DFT results

- hafnium zirconate (HfZrO4) in Pc, monoclinic, under biaxial strain of -1% in the (001) plane: HSE06@PBE computed smallest direct gap 6.221 eV
- Fe2Co2Ni in I4mm: DFT (LDA) magnetic moment 1.78 μB/atom
- rock-salt lithium chloride: DFT (PBE) bulk modulus 32 GPa [expt.: bulk modulus = 32.4 GPa]
- Mo2W3 in C2/m, monoclinic, under biaxial strain of -2% in the (010) plane: DFT (PBE) density of states within about 0.2 eV of the Fermi level 0.530 states/eV per atom, mean in-plane stress, positive in tension -10.65 GPa
- Ta3AgO8 in Pmmn, orthorhombic: DFT (PBEsol) density 7.737 g/cm³, mean distance to the nearest neighbour 1.913 Å, lattice constant a 3.797 Å, lattice constant b 8.717 Å, lattice constant c 10.10 Å, mean distance from the Ag site to its 5 nearest neighbours 2.410 Å
- CuZrSi2 in P4/nmm, tetragonal, under biaxial strain of -2% in the (001) plane: DFT (PBE) lowest optical phonon at the zone centre (negative if imaginary) 140.4 cm⁻¹
- SrCl2 in Pnnm: HSE06@PBE computed smallest direct gap 6.720 eV [expt.: SrCl2 (Fm-3m): band gap = 7.5 eV (Cl K and L2)]
- w-boron nitride: PBE+D3(BJ) computed smallest direct gap 8.313 eV [expt.: BN (hexagonal (layered), P63/mmc): smallest direct gap = 6.42 eV (film, 300 K, photocurrent excitation spectroscopy)]
- Hf2Se3Te in P3m1, trigonal: optB88-vdW (remark: doubtful: it includes the strain energy of another functional's geometry) formation energy -1.09 eV/atom
- CoMoNb in Ima2, orthorhombic: DFT (LDA) density of states within about 0.2 eV of the Fermi level 1.079 states/eV per atom
- PbNi7O12 in R-3, rhombohedral: PBE+U volume 9.8 Å³/atom
- TiGeO4 in Cmmm, orthorhombic, under biaxial strain of +1.6% in the (001) plane: DFT (PBE) longest distance from Ti to its first shell of neighbours 2.055 Å, strain normal to the (001) plane -0.854 %
- KO3Cl in Pnma: DFT (PBEsol) lattice constant a 13.33 Å, lattice constant b 5.599 Å, lattice constant c 4.626 Å, density 2.358 g/cm³, mean distance to the nearest neighbour 1.758 Å [expt.: a = 13.368, b = 5.582, c = 4.65 Å (296 K, diffraction, on the paper's own axes); KO3Cl (monoclinic, P21/m): density = 2.34 g/cm³]
- Ca2Sn in Pnma: DFT (PBE) volume 32.0 Å³/atom
- WC-type tantalum(III) nitride, under biaxial strain of -1.5% in the (0001) plane: SCAN density of states within about 0.2 eV of the Fermi level 0.029 states/eV per atom, energy relative to the unstrained cell 13.18 meV/atom, mean in-plane stress, positive in tension -13.19 GPa
- Al2Sc2Y3N7 in R3m, rhombohedral: DFT (r2SCAN) electron effective mass 0.32 m_e
- Cu6TaTi in Pmm2, orthorhombic: DFT (LDA) density of states within about 0.2 eV of the Fermi level 0.483 states/eV per atom
- InSc2BN4 in Cm, on the lattice of InAl2BN4: DFT (PBEsol) mean distance to the nearest neighbour 1.760 Å, mean distance from the Sc site to its 4 nearest neighbours 1.995 Å
- Ni8AuFe3 in Pmmm, orthorhombic: EAM (force field) (remark: without LO-TO splitting) highest zone-center phonon 298 cm-1
- MoCoB in Pnma, +1% biaxial strain in the (010) plane: LAK density of states within about 0.4 eV of the Fermi level 0.475 states/eV per atom
- Ge4SSe3 in Pm, monoclinic, +2% axial strain in the [100] direction: PBEsol0 computed smallest direct gap 2.244 eV
- VTi2MoSi8 in P4/mmm: PET-OMat-S (machine-learned potential) lowest optical phonon at the zone centre (negative if imaginary) 102.9 cm⁻¹
- CsCl-type CoHf: DFT (PBE) lattice constant a 3.172 Å, density 12.35 g/cm³, mean distance to the nearest neighbour 2.747 Å [expt.: a = 3.164 Å (diffraction)]
- Al3InP2As2 in Pmm2, orthorhombic, +1.6% axial strain in the [100] direction: PBEsol+D3 hole mass (harmonic mean over directions) 0.240 m_e
- Hg2Pt in P4/mmm, tetragonal, -1.5% axial strain in the [110] direction: DFT (r2SCAN) density of states within about 0.2 eV of the Fermi level 0.323 states/eV per atom, energy relative to the unstrained cell 0.398 meV/atom, uniaxial stress, positive in tension -0.449 GPa
- zinc-blende silver monochloride: PET-OMat-S (machine-learned potential) volume 27.7 Å³/atom [expt.: AgCl (Fm-3m): volume = 21.33 Å³/atom (diffraction)]
- Hg2SSe in P3m1, trigonal: Stillinger-Weber (force field) shear modulus (Hill average) 21.30 GPa, Young's modulus (Hill average) 57.09 GPa, elastic constant C11 89.76 GPa, elastic constant C12 46.85 GPa, elastic constant C13 42.13 GPa, elastic constant C33 93.57 GPa
- CdTe in P63/mmc: revPBE+D3(BJ) formation energy -0.24 eV/atom [expt.: CdTe (F-43m): formation enthalpy = -92.5 kJ/mol (single crystal, 298 K)]
- Sn2W2S5Te3 in P3m1, trigonal, under biaxial strain of +1% in the (0001) plane: LAK computed band gap 0.00 eV
- Hg2SeTe in R3m, rhombohedral: rev-vdW-DF2 volume 32.9 Å³/atom
- Cr4BiLiO8 in I-4m2, tetragonal: SevenNet-l3i5 (machine-learned potential) (remark: doubtful) shear modulus (Hill average) 30.67 GPa, Young's modulus (Hill average) 85.26 GPa, Poisson's ratio (Hill average) 0.390, longitudinal speed of sound in a polycrystal 5.546 km/s, transverse speed of sound in a polycrystal 2.357 km/s, elastic Debye temperature 347.9 K
- hexaboron monoxide (B6O) in R-3m, rhombohedral, -3% axial strain in the [0001] direction: MACE-MPA-0 (machine-learned potential) energy relative to the unstrained cell 9.085 meV/atom, uniaxial stress, positive in tension -13.38 GPa